A neutral Ti-on-Ru antisite in Ti6RuCu5 (space group P4mm, no. 99) (48-atom cell) was studied in vdW-DF2, where its density of states within about 0.4 eV of the Fermi energy equals 0.775 states/eV per atom. N-site C (site 3 of 6) in Zr3Ti2NbN6 (space group P3m1, no. 156) (16.7% C) was studied in DFT (r2SCAN), where its density of states within about 0.4 eV of the Fermi energy equals 0.346 states/eV per atom. Pb2TiSnO6 (space group Pmm2, no. 25) was studied in SevenNet-0 (machine-learned potential), where its atomic volume equals 13.8 A^3/atom. A (11-20)-oriented surface of BaPt (space group P63/mmc, no. 194) (10.0 Å film) was studied in DFT (r2SCAN), where its calculated band gap equals 0.00 eV. A (001)-oriented surface of CrNi2 (space group I4/mmm, no. 139) (5.3 Å film) was studied in r2SCAN+rVV10, where its density of states within about 0.2 eV of the Fermi energy equals 1.295 states/eV per atom. lanthanum niobate (space group Cmc21, no. 36) was studied in HSEsol, where its calculated lowest direct bandgap equals 4.739 eV. Experiment gives LaNbO4 (monoclinic fergusonite, C2/c) a band gap of 4.35 eV (powder, UV-vis diffuse reflectance). A (010)-oriented surface of MnRhP (space group Pnma, no. 62) (7.2 Å film) was studied in hybrid DFT (HSE06) (remark: doubtful: the result may owe much to the strain of another method's geometry), where its highest spin magnetic moment among all atomic sites equals 3.974 Bohr magnetons. Within DFT (r2SCAN), a neutral Ti-on-Ta antisite (3-fold site) in Ti3Ta3C4Si2 (space group P-3m1) (48-atom cell) is found to have a mean outward relaxation of the nearest neighbours around the defect of -0.011 Å and a max. displacement of host atoms of 0.068 Å. Ni-site Si in δ-Al3Ni2 (1 in 18) was studied in N12, where its density of states within about 0.4 eV of the Fermi energy equals 0.258 states/eV per atom. Within DD-PBE0, a neutral H interstitial in KTlCl2 (space group R-3m) (28-atom cell) (remark: doubtful: differences from other cells or methods may come from unequal k-meshes, smearings or other settings) is found to have a highest spin magnetic moment among all atomic sites of 0.347 Bohr magnetons. Within DFT (r2SCAN), Ti2NiB2 (space group P4/mbm) is found to have a length of lattice vector a of 5.504 Å and a unit-cell parameter c of 3.414 Å. Within DFT (r2SCAN), a neutral H interstitial in Li2MnTeO6 (space group C2) (30-atom cell) is found to have a net spin magnetisation per cell of 10 Bohr magnetons and a highest spin magnetic moment among all atomic sites of 3.386 Bohr magnetons.